Simulation summary

When Na2MoO4 (space group Fddd) is calculated with r²SCAN, the volume is 15 A^3/atom. When Na2MoO4 (Fd-3m) is measured, the volume is 13.50 Å³/atom (298 K, diffraction).

When monoclinic Au3PO4 (space group C2/c) is calculated with r²SCAN, the volume is 16 A^3/atom.

When Dy2CoGa8 (space group P4/mmm) is calculated with r²SCAN, the crystallographic density Dx is 8.09 g/cm³, the energy relative to the most stable decomposition products is 14 meV per atom and the density of states at the Fermi level is 0.32 per eV per atom.

We ran r2SCAN+rVV10 on BiHgZnO3 (space group P2/m) and found that its net magnetic moment μ is 0.0 Bohr magnetons per atom.

We ran Tsu-Esaki tunnelling with the PBEsol/HSE06 barrier and PBEsol band mass on TiN on 2.1 nm HfO2 and 0.7 nm SiO2, cap plane with 1 Al and 2 Zr, oxygen plane with 3 vacant, contact plane with 4 vacant and found that its log₁₀ of the leakage current density through the gate stack is -5.30 A/cm².

We ran r²SCAN on Ba3RhAs (space group P3m1) and found that its computed minimum vertical gap between the valence and conduction bands is 1.07 eV.

We ran RPBE on Pd3Au-coated platinum (111) at 250 °C under a strain of +2% and found that its minimum site-exchange energy with the second layer is 0.06 eV and its energy of CO adsorption is -1.50 eV.

When orthorhombic PbCsTeF7 (space group Pmn2_1) is calculated with DD-r2SCANH with spin-orbit coupling, the DD-r2SCANH minimum direct gap minus fundamental gap is 0.20 eV.

We ran r²SCAN on trigonal Sn6Ni6Ta5 (space group P31m) and found that its net magnetic moment μ is 0.0 Bohr magnetons per atom.

We ran r2SCAN+rVV10 on Sr2AlSbO6 (space group Fm-3m) and found that its stabilisation energy of the self-trapped hole relative to the delocalised hole is 0.23 eV and its energy of the self-trapped hole level above the valence band maximum is 1.29 eV.

When monoclinic PbGeS2 (space group P2_1) is calculated with HSE06, the computed energy band gap is 1.4 eV.

We ran VASP (LAK) on AlSb on Ga3InP2Sb2 (ε = +0%) with cation-first stacking (remark: positive if it keeps its carrier in the second material) and found that its valence band discontinuity is -0.193 eV and its offset between the conduction band minima is 0.619 eV.

When monoclinic MoNbO5Br (space group P2_1) is calculated with r2SCAN+rVV10, the volume is 17 A^3/atom.

We ran r²SCAN on trigonal Hg3Nb2Ta6C4 (space group P-3m1) and found that its volume is 16 A^3/atom.

When hexagonal Mg2Ba (space group P6_3/mmc) is calculated with r²SCAN, the volume is 34 A^3/atom. Experiment gives it a volume of 34.04 Å³/atom (293 K, diffraction).

When rhombohedral YK3I6 (space group R3) is calculated with r2SCAN+rVV10, the volume is 46 A^3/atom.

When LiBaIn2I5 (space group Cmc21) is calculated with HSE06, the computed energy band gap is 2.6 eV.

When monoclinic Na4P4O8N4H4·2H2O (space group C2/c) is calculated with r²SCAN, the E_form is -1.5 eV/atom.

We ran r2SCAN+rVV10 on tetragonal BeHgO2 (space group P4_2/mmc) and found that its E_form is -1.5 eV/atom.

We ran r²SCAN on orthorhombic PdLu (space group Pnma) and found that its net magnetic moment μ is 0.0 Bohr magnetons per atom.

We ran r2SCAN+rVV10 on the (110) surface of TiP2S6 (space group Fdd2) and found that its ionisation energy I at the semilocal level is 6.21 eV and its E_vac − E_CBM (semilocal DFT) is 4.68 eV.

We ran r2SCAN+rVV10 on trigonal Be3LaKO5 (space group P3) and found that its crystallographic density Dx is 3.85 g/cm³ and its cohesive energy per atom is 5.98 eV/atom.

We ran PBE on cubic Rh3Ce (space group Pm-3m) and found that its net magnetic moment μ is 0.0 Bohr magnetons per atom.

We ran an estimate of Eu²⁺'s light (r2SCAN+U ΔSCF and a learned potential's force constants) on rhombohedral SrGeF6 (space group R-3m) and found that its predicted full width at half maximum of Eu²⁺ emission at 300 K is 193 meV.

When orthorhombic ZrPbSi2O8 (space group Pmma) is calculated with r²SCAN, the computed energy band gap is 1.8 eV.

We ran r2SCAN+rVV10 on the (001) face of tetragonal ZrGaTe (space group I4/mmm) and found that its surface energy per unit area is 0.6 J/m^2.

When AcCuSi (space group P63/mmc) is calculated with PBEsol, the net magnetic moment μ is 0.0 Bohr magnetons per atom.

When Ni2IrGa2 (space group Immm) is calculated with LDA, the E_form is -0.4 eV/atom.

When B33 PtZr is calculated with r²SCAN, the volume is 19 A^3/atom. As measured, PtZr (Pm-3m) has a volume of 18.13 Å³/atom (diffraction).

When NaCl-type ThC is calculated with r2SCAN+rVV10, the crystallographic density Dx is 10.60 g/cm³, the energy relative to the most stable decomposition products is -5 meV per atom, the cohesive energy per atom is 7.46 eV/atom and the density of states at the Fermi level is 0.41 per eV per atom. In experiments on it, the density is 10.67 g/cm³ (cubic, theoretical) and the cohesive energy is 1435 kJ/mol (heats of formation).

When hexagonal NiScY (space group P-62m) is calculated with r²SCAN, the net magnetic moment μ is 0.0 Bohr magnetons per atom.

When rhombohedral RhScSr3O6 (space group R-3c) is calculated with r²SCAN, the net magnetic moment μ is 0.0 Bohr magnetons per atom.